Task: estimate the PBEsol result for WMoGe$_2$Si$_2$ in P4/mmm, no. 123 (remark: without LO-TO splitting).
Answer: ω$_{max}$(Γ) 420 1/cm

Task: estimate the r2SCAN result for Ga$_2$AlSb$_3$ in Pm, no. 6 (under uniaxial strain of -1% in the [001] direction).
Answer: unit-cell parameter a 7.543 angstrom, b-axis lattice constant 4.362 angstrom, c lattice constant 10.54 angstrom, mass density 5.090 g/cm^3, average nearest-neighbour interatomic distance 2.649 angstrom and shortest Sb–neighbor distance in the first coordination shell 2.641 angstrom

Q: What does r2SCAN give for Zr$_3$Al$_3$C$_5$ in P6$_3$/mmc, no. 194 (under uniaxial strain of +3% in the [0001] direction)?
A: The N(E) within ~0.4 eV of E$_F$ is 0.087 states/eV per atom, the total energy per atom referenced to zero strain is 11.39 meV per atom and the tension-positive uniaxial stress is 9.777 GPa.

Q: What does HSE06@PBE give for AlB$_3$N$_2$P$_2$ in Cm, no. 8?
A: The calculated minimum direct band gap is 1.663 eV.

Task: estimate the r2SCAN+SOC result for Li$_4$HfCO$_6$ in C2, no. 5 (at a pressure of 16 GPa).
Answer: volume 8.9 A^3/atom

In experiments on ZrN (Fm-3m), the bulk modulus is 248 GPa.
Q: What does AM05 give for rock-salt zirconium nitride?
A: The incompressibility is 269 GPa.

Task: estimate the PET-OMAD-S (machine-learned potential) result for Li4Cl3Br in Cmmm (-1% uniaxial strain along [100]).
Answer: volume 17.1 A^3/atom

Q: What does PBE give for Ga$_2$NP in P3m1, no. 156 (ordered P3m1 structure with 12% unlike-atom pairs)?
A: The total energy with respect to the P3m1 configuration with 25% unlike-atom pairs is -10.20 meV per atom.

As measured, Si (Fd-3m) at ambient pressure has a shear modulus of 65.97 GPa (298 K), a Young's modulus of 160 GPa (298 K), a C11 of 165.78 GPa (single crystal, 298 K) and a C44 of 79.62 GPa (single crystal, 300 K). As measured, Si (cubic, Fd-3m) at ambient pressure has a C12 of 64 GPa (single crystal, 298 K, adiabatic).
Task: estimate the GFN1-xTB (tight binding) result for diamond cubic Si in Fd-3m (at 1.5 GPa).
Answer: arithmetic mean of the Voigt and Reuss shear moduli 47.53 GPa, E$_{Hill}$ 122.0 GPa, C$_{11}$ 139.3 GPa, C$_{12}$ 71.51 GPa and C$_{44}$ 59.60 GPa

Task: estimate the rVV10 result for Al2AsSb in P-4m2 (-1% uniaxial strain along [100]).
Answer: calculated minimum direct band gap 0.628 eV

Task: estimate the PBE+rVV10L result for zinc silicon nitride (ZnSiN$_2$) in P$\bar{6}$m2, no. 187.
Answer: N(E) within ~0.2 eV of E$_F$ 0.274 states/eV per atom and mean magnitude of the group velocity on the Fermi surface 5.016 10⁵ m/s

Q: What does PET-MAD-S 1.6 (machine-learned potential) give for copper(II) sulfide (CuS) in P4$_2$/mmc, no. 131 (at a pressure of 5 GPa)?
A: The lowest ω$_{opt}$(Γ) (< 0 if imaginary) is 129.8 1/cm.

Q: What does BLYP give for Zn$_4$SSe$_2$Te in Cm, no. 8?
A: The formation energy per atom is -0.73 eV/atom.

Q: What does PBEsol give for ScGaB$_2$N$_4$ in P$\bar{4}$2m, no. 111 ([110] axis strained by +1.6%, remaining dimensions unchanged)?
A: The m$_h$* (harmonic average over directions) is 1.244 m₀, the total energy per atom referenced to zero strain is 2.637 meV per atom and the tension-positive uniaxial stress is 6.124 GPa.

Task: estimate the PBEsol result for potassium tetrafluorogallate (KGaF$_4$) in I$\bar{4}$m2, no. 119 (remark: without LO-TO splitting).
Answer: ω$_{max}$(Γ) 597 1/cm

Task: estimate the rSCAN result for Si2Mo2CN in Cmmm (remark: doubtful: it includes the strain energy of another functional's geometry).
Answer: formation energy per atom 0.50 eV/atom

Q: What does SevenNet-0 (machine-learned potential) give for BaAl2SnO6 in Imm2 (remark: without LO-TO splitting)?
A: The ω$_{max}$(Γ) is 749 1/cm.

Task: estimate the PET-OMat-S (machine-learned potential) result for Co$_3$SeSi$_2$S in R3m, no. 160.
Answer: arithmetic mean of the Voigt and Reuss shear moduli 79.45 GPa, E$_{Hill}$ 199.6 GPa, C$_{11}$ 224.6 GPa, C$_{12}$ 77.43 GPa, C$_{13}$ 87.07 GPa and C$_{33}$ 285.8 GPa

Q: What does PBEsol0 give for Na$_2$Au$_2$TeSe in P4mm, no. 99 (at a pressure of 1 GPa) (remark: doubtful: the k-mesh, or the interpolation on it, may be too coarse)?
A: The calculated minimum direct band gap is 0.686 eV.

Measurements on K0.5Bi0.5TiO3 (alloy, P4mm) at ambient pressure find an optical gap of 3.01 eV (ceramic, direct-gap Tauc plot, UV-visible Tauc plot).
Task: estimate the PBE result for KBiTi$_2$O$_6$ in Fm$\bar{3}$m, no. 225 (at a pressure of 8 GPa).
Answer: calculated minimum direct band gap 1.814 eV

Task: estimate the MACE-MPA-0 (machine-learned potential) result for PtNi$_2$ in Immm, no. 71.
Answer: formation energy per atom -0.07 eV/atom

Task: estimate the PBE result for Cr$_3$Ni$_{20}$B$_6$ in Fm$\bar{3}$m, no. 225.
Answer: magnetization M 0.12 μB per atom

Q: What does PBEsol give for B2 nickel monoaluminide (+1% (001) biaxial strain)?
A: The N(E) within ~0.2 eV of E$_F$ is 0.417 states/eV per atom, the mean magnitude of the group velocity on the Fermi surface is 7.311 10⁵ m/s, the total energy per atom referenced to zero strain is 0.904 meV per atom and the avg. in-plane stress (+ = tension) is 1.381 GPa.

Task: estimate the PBE result for a sheet of GeSb2Se2Te2 (+0.75% biaxial strain in its plane).
Answer: calculated band gap E$_g$ 0.43 eV

Q: What does PBEsol give for Ge$_7$C in Cm, no. 8?
A: The formation energy per atom is 0.33 eV/atom.

Measurements on SrTiO3 (cubic perovskite, Pm-3m) at ambient pressure find a band gap of 3.2 eV.
Q: What does revPBE give for cubic strontium titanate in Pm$\bar{3}$m, no. 221 (at a pressure of 6 GPa)?
A: The calculated band gap E$_g$ is 1.90 eV.

Task: estimate the PBE0@PBE result for KCaHfNbO6 in F-43m.
Answer: calculated band gap E$_g$ 5.10 eV

Measurements on unstrained Nb2Se3 (P21/m) find a volume of 20.02 Å³/atom (diffraction).
Task: estimate the PBE result for Nb2Se3 in P21/m (-1% biaxial strain in the (001) plane).
Answer: volume 20.3 A^3/atom

Task: estimate the PBEsol result for InCuO in Cmme, no. 67 (at a pressure of 10 GPa).
Answer: maximum first-shell In–neighbour separation r$_{max}$ 2.266 angstrom and ΔV/V$_0$ -18.57 %

Q: What does optB88-vdW give for L12 MgAg$_3$ (remark: doubtful)?
A: The N(E) within ~0.2 eV of E$_F$ is 0.282 states/eV per atom and the mean magnitude of the group velocity on the Fermi surface is 12.95 10⁵ m/s.

Task: estimate the PET-OMAD-S (machine-learned potential) result for osmium trioxide (OsO$_3$) in Pm$\bar{3}$m, no. 221 (remark: without LO-TO splitting).
Answer: ω$_{max}$(Γ) 723 1/cm

Q: What does PBEsol give for ordered NaCl$_{0.8}$Br$_{0.2}$ in R$\bar{3}$m, no. 166 (-0.75% (0001) biaxial strain)?
A: The unit-cell parameter a is 3.971 angstrom, the c lattice constant is 49.35 angstrom, the mass density is 2.488 g/cm^3, the average nearest-neighbour interatomic distance is 2.812 angstrom, the shortest Na–neighbor distance in the first coordination shell is 2.801 angstrom and the maximum first-shell Na–neighbour separation r$_{max}$ is 2.907 angstrom.